Calculated properties

PBE run on ZrHfBa2O6 in No. 123, P incorporated on the O sublattice (next to 2 Zr), 1 out of 18 finished: lattice parameter a = 5.965 Å, unit cell dimension c = 4.412 Å, ⟨dNN⟩ (dopant site, 2-fold coordination) = 2.489 Å, atomic volume change ΔΩ/Ω0 = 4.575 %
PBE run on SiO2 in No. 33 finished: lattice parameter a = 5.137 Å, lattice constant b = 7.130 Å, unit cell dimension c = 5.097 Å
r²SCAN run on Cd3Hg3Se2Te4 in P1, Au substituting for Hg (site 1 of 3), 1 in 6 finished: lattice parameter a = 4.501 Å, lattice constant b = 7.825 Å, unit cell dimension c = 12.03 Å, ⟨dNN⟩ (dopant site, 4-fold coordination) = 2.709 Å, atomic volume change ΔΩ/Ω0 = -1.472 %
PBE run on TiSi, slab cut parallel to the (010) plane, ≈13-Å-thick layer finished: lattice parameter a = 3.645 Å, lattice constant b = 3.802 Å, average nearest-neighbour interatomic distance = 2.635 Å, vertical height h between the lowest and highest atoms = 10.66 Å
PBEsol run on PtVTi2 in No. 225 finished: lattice parameter a = 6.164 Å
r²SCAN run on SnNaN in No. 186, In incorporated on the Sn sublattice, 1 out of 8 finished: lattice parameter a = 3.349 Å, unit cell dimension c = 10.85 Å, ⟨dNN⟩ (dopant site, 3-fold coordination) = 2.190 Å, atomic volume change ΔΩ/Ω0 = 0.829 %
PBE+D3(BJ) run on ZrGeS3Se in P3m1, P substituting for S (site 2 of 3), 16.7% P finished: lattice parameter a = 3.518 Å, unit cell dimension c = 11.61 Å, ⟨dNN⟩ (dopant site, 3-fold coordination) = 2.619 Å, atomic volume change ΔΩ/Ω0 = -2.281 %
PBEsol run on SnGe2Si3N8 in No. 6, C incorporated on the N sublattice (site 2 of 8), 4.17% C-doped finished: lattice parameter a = 7.924 Å, lattice constant b = 3.041 Å, unit cell dimension c = 8.029 Å, ⟨dNN⟩ (dopant site, 3-fold coordination) = 1.826 Å, atomic volume change ΔΩ/Ω0 = 0.988 %
LDA run on Ge2SiC in No. 160, Al incorporated on the Si sublattice, 1 out of 7 finished: lattice parameter a = 3.501 Å, unit cell dimension c = 18.15 Å, ⟨dNN⟩ (dopant site, 4-fold coordination) = 2.342 Å, atomic volume change ΔΩ/Ω0 = -0.153 %
r²SCAN run on PtBaSi3 in No. 107, Sr incorporated on the Ba sublattice, 1 out of 5 finished: lattice parameter a = 4.411 Å, unit cell dimension c = 10.01 Å, ⟨dNN⟩ (dopant site, 17-fold coordination) = 3.341 Å, atomic volume change ΔΩ/Ω0 = -1.236 %
r²SCAN run on cubic AlN in No. 216, P incorporated on the N sublattice, 1 out of 27 finished: lattice parameter a = 4.411 Å, ⟨dNN⟩ (dopant site, 4-fold coordination) = 2.169 Å, atomic volume change ΔΩ/Ω0 = 2.881 %
PBEsol run on InTe in No. 140, Sb incorporated on the In sublattice (10-fold site), 1 out of 16 finished: lattice parameter a = 8.163 Å, unit cell dimension c = 7.183 Å, ⟨dNN⟩ (dopant site, 10-fold coordination) = 3.395 Å, atomic volume change ΔΩ/Ω0 = -2.042 %
PBE run on willemite-II Si3N4 finished: lattice parameter a = 6.492 Å
PBE run on hexagonal WSi2, Sb incorporated on the Si sublattice, 5.56% Sb-doped finished: lattice parameter a = 4.658 Å, unit cell dimension c = 6.720 Å, ⟨dNN⟩ (dopant site, 10-fold coordination) = 2.742 Å, atomic volume change ΔΩ/Ω0 = 3.126 %
PBE+D3(BJ) run on SbScSeTe2 in No. 160 finished: lattice parameter a = 4.056 Å, unit cell dimension c = 29.20 Å, calculated density = 5.996 g/cc, average nearest-neighbour interatomic distance = 2.861 Å, mean interlayer distance = 9.735 Å
PBEsol run on FeCo3 in P2/m finished: lattice parameter a = 4.251 Å, lattice constant b = 2.473 Å, unit cell dimension c = 8.204 Å, calculated density = 9.116 g/cc, average nearest-neighbour interatomic distance = 2.439 Å, β (conventional cell) = 100.7 degrees
r²SCAN run on Ti2GeSi3 in P2/c, Nb substituting for Ti (14-fold site), 25% Nb finished: lattice parameter a = 4.853 Å, lattice constant b = 8.352 Å, unit cell dimension c = 4.944 Å, ⟨dNN⟩ (dopant site, 14-fold coordination) = 2.869 Å, atomic volume change ΔΩ/Ω0 = 0.830 %
PBEsol run on SnSi4C5 in No. 156 finished: lattice parameter a = 3.177 Å, unit cell dimension c = 13.07 Å
PBEsol run on Te2GeO6 in No. 14, Cl incorporated on the O sublattice (site 2 of 3), 1 out of 24 finished: lattice parameter a = 5.305 Å, lattice constant b = 6.955 Å, unit cell dimension c = 9.014 Å, ⟨dNN⟩ (dopant site, 2-fold coordination) = 2.611 Å, atomic volume change ΔΩ/Ω0 = 3.885 %
PBEsol run on HfTiCN in No. 160, S incorporated on the C sublattice, 1 out of 7 finished: lattice parameter a = 3.161 Å, unit cell dimension c = 15.35 Å, ⟨dNN⟩ (dopant site, 6-fold coordination) = 2.408 Å, atomic volume change ΔΩ/Ω0 = 3.128 %
PBE run on Sb2SeTe2 in No. 8 finished: lattice parameter a = 21.23 Å, lattice constant b = 4.241 Å, unit cell dimension c = 7.324 Å, calculated density = 5.857 g/cc, average nearest-neighbour interatomic distance = 2.959 Å, β (conventional cell) = 96.63 degrees
PBEsol run on CaCl2-type GeO2 in Pnnm, N substituting for O, under -1% of biaxial strain in the (100) plane, 1 in 16 finished: lattice parameter a = 4.386 Å, lattice constant b = 4.527 Å, unit cell dimension c = 2.857 Å, ⟨dNN⟩ (dopant site, 3-fold coordination) = 1.913 Å, atomic volume change ΔΩ/Ω0 = 0.586 %
PBE run on TaNbN2 in Amm2 finished: lattice parameter a = 2.951 Å, lattice constant b = 5.777 Å, unit cell dimension c = 10.23 Å, calculated density = 11.49 g/cc, average nearest-neighbour interatomic distance = 2.232 Å, minimum nearest-neighbour distance = 2.230 Å
PBE+D3(BJ) run on ZrSe3 in P21/m finished: lattice parameter a = 5.347 Å, lattice constant b = 3.719 Å, unit cell dimension c = 9.339 Å [experiment: a = 5.415, b = 3.753 Å (monoclinic quasi-1D ZrSe3, 300 K, powder XRD, on the paper's own axes)]
PBEsol run on WN in No. 186 finished: lattice parameter a = 2.888 Å, unit cell dimension c = 6.417 Å
PBE run on Ge3Si3N8 in R3 finished: lattice parameter a = 9.445 Å, unit cell dimension c = 5.800 Å
PBEsol run on MgLi4 in No. 12 finished: lattice parameter a = 13.99 Å, lattice constant b = 4.939 Å, unit cell dimension c = 2.982 Å, calculated density = 0.856 g/cc, average nearest-neighbour interatomic distance = 2.872 Å, β (conventional cell) = 101.2 degrees
LDA run on Mn2PtNi in Pmmm (remark: doubtful) finished: lattice parameter a = 2.549 Å, lattice constant b = 3.597 Å, unit cell dimension c = 4.974 Å, calculated density = 13.24 g/cc, average nearest-neighbour interatomic distance = 2.273 Å, minimum nearest-neighbour distance = 2.084 Å
r²SCAN run on Al2PAs in No. 6 finished: lattice parameter a = 6.825 Å, lattice constant b = 3.941 Å, unit cell dimension c = 9.653 Å, β (conventional cell) = 90.01 degrees
PBE run on PtZrGe2 in No. 31 finished: lattice parameter a = 4.111 Å, lattice constant b = 6.270 Å, unit cell dimension c = 5.605 Å, calculated density = 9.922 g/cc, average nearest-neighbour interatomic distance = 2.614 Å, minimum nearest-neighbour distance = 2.556 Å
PBE run on Ti3HfO8 in No. 65 finished: lattice parameter a = 6.632 Å, lattice constant b = 6.677 Å, unit cell dimension c = 6.090 Å
r2SCAN+D3(BJ) run on AlOCl in Pmmn finished: lattice parameter a = 3.134 Å, lattice constant b = 3.610 Å, unit cell dimension c = 7.758 Å, calculated density = 2.968 g/cc, average nearest-neighbour interatomic distance = 2.000 Å, mean interlayer distance = 7.758 Å [experiment: a = 3.61, b = 3.62, c = 7.67 Å (diffraction, on the paper's own axes), density 2.6 g/cm³ (powder, X-ray density, X-ray diffraction)]